Simulation summary

rSCAN run on CoPd intermetallic (#123) finished: electronic DOS in a window of about ±0.4 eV centered on the Fermi energy = 0.889 states/eV per atom, spin polarisation near the Fermi level = -72.74 %, largest local magnetic moment (spin contribution) = 2.120 Bohr magnetons, alloy formation energy referenced to the Fm3̄m phases of palladium and cobalt = 52.98 meV per atom [observed: CoPd (alloy, Fm-3m): ordered moment = 2 μB (for Co, neutron diffuse scattering)]
RPBE run on NbMoCN (#156), neutral niobium-site vacancy, 36-atom host supercell finished: electronic DOS in a window of about ±0.4 eV centered on the Fermi energy = 0.302 states/eV per atom
DFT-PBEsol run on Ti₂CN (#59), neutral carbon-site vacancy, 32-atom host supercell finished: electronic DOS in a window of about ±0.4 eV centered on the Fermi energy = 0.312 states/eV per atom
DFT-PBEsol run on Sn₂GeC₃Si₄ (#8) finished: electronic DOS in a window of about ±0.4 eV centered on the Fermi energy = 0.200 states/eV per atom
DFT-PBE run on Hf₅Si₃N (#193) finished: electronic DOS in a window of about ±0.4 eV centered on the Fermi energy = 0.380 states/eV per atom
DFT-PBE run on Co2Si (Pnma) finished: electronic DOS in a window of about ±0.4 eV centered on the Fermi energy = 0.972 states/eV per atom, spin polarisation near the Fermi level = -7.84 %, largest local magnetic moment (spin contribution) = 0.421 Bohr magnetons
optB86b-vdW run on dinickel boride (Ni₂B) (#140) finished: electronic DOS in a window of about ±0.4 eV centered on the Fermi energy = 0.610 states/eV per atom
DFT-r2SCAN run on titanium molybdenum nitride TiMo₇N₈ (#156), neutral interstitial hydrogen atom, 32-atom host supercell finished: electronic DOS in a window of about ±0.4 eV centered on the Fermi energy = 0.404 states/eV per atom
DFT-PBEsol run on ordered Sn₀.₁₂₅Si₀.₈₇₅ (#156) finished: electronic DOS in a window of about ±0.4 eV centered on the Fermi energy = 0.099 states/eV per atom
DFT (LDA) run on tungsten mononitride (WN) (#186), (101̄0)-oriented surface, 7.6 Å slab finished: electronic DOS in a window of about ±0.4 eV centered on the Fermi energy = 0.576 states/eV per atom
DFT-PBE run on ordered FeS₀.₅Se₀.₅ (#129), antimony dopant on a selenium site, 12.5% Sb doping, +1.5% biaxial strain in the (001) plane (remark: doubtful) finished: electronic DOS in a window of about ±0.4 eV centered on the Fermi energy = 0.745 states/eV per atom
PW91 run on tungsten rhenium oxide WReO₆ (#51) finished: electronic DOS in a window of about ±0.4 eV centered on the Fermi energy = 0.142 states/eV per atom